Simulation summary

DFT (PBE) gives Cu₅Ge₂ in R-3m (biaxially strained by -3.6% in the (0001) plane, cell otherwise fixed) a mean distance to the closest neighbouring atom of 2.427 Å, a shortest Ge–neighbor distance in the first coordination shell of 2.418 Å and a longest Ge–neighbour distance in the first coordination sphere of 2.851 Å. WC+SOC predicts that RhCo in Pm-3m has a calculated band gap of 0.00 eV. MACE-MPA-0 (machine-learned potential) predicts that CoFeIr₆ in P4/mmm (remark: not the ground state) has a volume per atom of 13.9 Å^3/atom. DFT (PBEsol) predicts that BaHfO₆Ti₂ in P4/mmm (under an applied pressure of 16 GPa) has a density of electronic states g(E) within roughly 0.2 eV on either side of the Fermi level of 0.423 states/eV per atom. DFT-LDA predicts that TaMoN in P3m1 has a volume per atom of 12.5 Å^3/atom. Experimentally, TaMoN (P4/nmm) has a volume of 12.34 Å³/atom (diffraction). DFT (PBEsol) predicts that O₄SnTe in Cmmm has a calculated band gap of 0.58 eV. r2SCAN meta-GGA gives In2GaAsSb2 in Imm2 (+1.2% biaxial strain in the (010) plane) a wavenumber of the lowest-lying optical phonon at the Brillouin zone centre (negative if imaginary) of 44.22 cm⁻¹. DFT (PBE) predicts that O₆Pb₂TiZr in P4/mmm (remark: doubtful) has an electron band mass of 0.76 mₑ. r2SCAN meta-GGA predicts that AsNbPTa in Imm2 (-0.8% strain applied along the [010] axis) has a density of electronic states g(E) within roughly 0.2 eV on either side of the Fermi level of 0.129 states/eV per atom, an elastic strain energy of 0.757 meV atom⁻¹ and a uniaxial stress (+ tensile, − compressive) of -1.809 GPa. LAK gives O₂PbSTi in Pmm2 (under an applied pressure of 9 GPa) a volume per atom of 15.2 Å^3/atom. rev-vdW-DF2 predicts that CdO₄Sn₂Zn in Imm2 has a volume per atom of 17.1 Å^3/atom. DFT (PBE) gives MoP in P-6m2 a bulk modulus B of 220 GPa. Experimentally, it has a bulk modulus of 213 GPa (WC-type hexagonal, powder, 300 K, high-pressure synchrotron XRD).